Compound	Symmetry	System	Functional	Remark	Result	expt.
NbWO4	Cmmm	(010) surface, 3.6 Å film	DFT (PBE)	-	mean NN distance 1.976 Å; slab thickness between the outermost nuclei 2.654 Å; shortest interatomic distance d<sub>min</sub> 1.928 Å	-
Ga2 S1 Se2	P1	neutral sulfur vacancy (site 2 of 2), 30-atom supercell	DFT (PBE)	-	average outward breathing displacement of the defect's nearest neighbours -0.064 Å; largest displacement of a host atom 0.724 Å	-
Al1 Ga1 O3	Cm	neutral oxygen vacancy (next to 1 Al and 3 Ga), 30-atom supercell	r2SCAN meta-GGA	-	calculated largest gap near E<sub>F</sub> 3.287 eV; calculated electronic gap between occupied and empty levels 3.287 eV	Al1 Ga1 O3 (alloy, R-3c): band gap 6.45 eV (film, XPS energy-loss onset)
cubic BaF<sub>2</sub>	-	yttrium replacing barium, 1/8 substitution	DFT (PBEsol)	-	substitution energy E<sub>sub</sub> 1.36 eV	-
Al3PAs2	I-4m2	(100) surface, 3.9 Å film	DFT-LDA	-	calculated lowest direct band-gap energy E<sub>dir</sub> 2.058 eV	-
Bi3 Sb1 Se3 Te3	-	arsenic replacing selenium (next to 3 Bi) in a sheet, 1/6 substitution	r2SCAN+D4	doubtful: the moment doesn't fit the electron count, so bands are partly filled on this k-mesh	total spin moment m<sub>s</sub> of the cell 0.778 Bohr magnetons; maximum atom-resolved spin moment 0.122 Bohr magnetons	-
Co2FeSi	Fm-3m	-	DFT (PBE)	-	volume per atom 11.1 A^3/atom	-
(111)-oriented Gd1 Pt3 surface	Pm-3m	film thickness 11.8 Å	rev-vdW-DF2+U	-	density of states N(E) averaged over approximately E<sub>F</sub> ± 0.2 eV 0.884 states/eV per atom; DOS spin polarization near E<sub>F</sub> 4.35 %; maximum atom-resolved spin moment 6.901 Bohr magnetons	-
InAlPAs	P3m1	neutral Al-on-P antisite (next to 3 Al and 1 In), 36-atom cell	DFT (PBEsol)	doubtful: the moment doesn't fit the electron count, so bands are partly filled on this k-mesh	total spin moment m<sub>s</sub> of the cell 1.555 Bohr magnetons; maximum atom-resolved spin moment 0.140 Bohr magnetons	-
Cs2Ni3Se4	Fmmm	(110) surface, 10.8 Å film	DFT (PBE)	-	E<sub>surf</sub> 0.59 J m-2	-
Ga2SeS	P-6m2	neutral S-on-Se antisite, 72-atom cell, from the pure elements	PBE+D3(BJ)	-	energy of formation -0.38 eV	-
(110)-oriented Ge1 Mo1 Si1 surface	I4mm	film thickness 6.8 Å	WC	-	work function φ 4.27 eV	-